DFT results

Within PBEsol, Ir2InCd (P4/mmm) is found to have a volume per atom of 16 Å³ per atom.
Within r²SCAN, NaPbIrH6 (P3m1) is found to have a volume per atom of 12 Å³ per atom.
NbIrSn (F-43m) (-1.6% biaxial strain in the (001) plane) was studied in optB86b-vdW, where its volume per atom equals 20 Å³ per atom.
AlB2-type HfB<sub>2</sub> ((10-10) in-plane biaxial strain of +1.5%) was studied in HSE06, where its volume per atom equals 10 Å³ per atom. Experimentally, unstrained HfB2 (P6/mmm) has a volume of 9.90 Å³/atom (diffraction).
Within PBEsol, MgHgS2 (C2/m) is found to have a volume per atom of 24 Å³ per atom.
CuC4N2H4Cl2 (C2/m) (at 3 GPa) was studied in rVV10, where its volume per atom equals 11 Å³ per atom. Experimentally, CuC4N2H4Cl2 (C2/m) at ambient pressure has a volume of 11.66 Å³/atom (293 K, diffraction).
CaSc2Ni3 (P4/mmm) was studied in LDA, where its volume per atom equals 16 Å³ per atom.
Within r²SCAN, W<sub>2</sub>Co (Cmmm, orthorhombic) is found to have a volume per atom of 14 Å³ per atom.
HfRuI<sub>4</sub>Br<sub>2</sub> (C2/m, monoclinic) was studied in rVV10, where its volume per atom equals 33 Å³ per atom.
Within MACE-MPA-0 (machine-learned potential), Mo2Co3Cu (P-6m2) is found to have a volume per atom of 13 Å³ per atom.
C40 NbSi<sub>2</sub> (P6<sub>2</sub>22, hexagonal) was studied in r²SCAN+rVV10, where its volume per atom equals 14 Å³ per atom. Experiment gives it a volume of 14.60 Å³/atom (diffraction).
Within PBEsol, marcasite-type RuAs<sub>2</sub> is found to have a volume per atom of 17 Å³ per atom. In the lab, it shows a volume of 16.61 Å³/atom (diffraction).